With r2SCAN+rVV10, we obtain for LiTlCl4 (#14) a calculated band gap of 2.23 eV.

Calculations on 2H-PbI2 (#164) with HSE06 hybrid DFT yield a calculated band gap of 2.93 eV. In the lab, it shows a band gap of 2.55 eV (a direct gap, at about 4 K, from the exciton series).

Calculations on Ti(HPO3)2 (#147) with DD-r2SCANH yield a calculated band gap of 6.20 eV.

With GGA-PBE, we obtain for LiScHf2Ge2 (P-4m2) a calculated band gap of 0.00 eV.

With r2SCAN+rVV10, we obtain for Ta2NbCl7 (I4/m) a calculated band gap of 0.99 eV.

Calculations on BaZnBr4 (#88) with DD-RSH-CAM with spin-orbit coupling yield a calculated band gap of 6.33 eV.

With HSE06 hybrid DFT, we obtain for CsZnSb (#194) a calculated band gap of 1.12 eV.

With HSE06 hybrid DFT, we obtain for Y3AlO6 (#36) a calculated band gap of 6.07 eV.

Calculations on cubic diamond (C) with HSE06 hybrid DFT yield a calculated band gap of 5.30 eV. As measured, it has a band gap of 5.33 eV (diamond, indirect).

Calculations on AcAuSb (#194) with r2SCAN meta-GGA yield a calculated band gap of 0.00 eV.

Calculations on β-CdUO4 with HSE06 hybrid DFT yield a calculated band gap of 3.87 eV.

With HSE06 hybrid DFT, we obtain for TlBi2O4Cl (#123) a calculated band gap of 2.32 eV.